Computed values

compound, space group, method, result, measured
CuPN2, I-42d, DFT (r2SCAN), unit-cell edge length a 4.461 Å; c-axis lattice parameter 7.692 Å; volumetric mass density 5.318 g/cm³; average nearest-neighbor distance 1.760 Å; minimum first-shell distance around Cu 2.095 Å; longest Cu bond length in the first coordination shell 2.095 Å, "a = 4.503, c = 7.616 Å (powder X-ray diffraction)"
CaLuSe2, R-3m, HSE12s+SOC, electronic density of states near the Fermi level (within about 0.2 eV) 0.307 states/eV per atom; average Fermi velocity 7.346 10⁵ m/s, -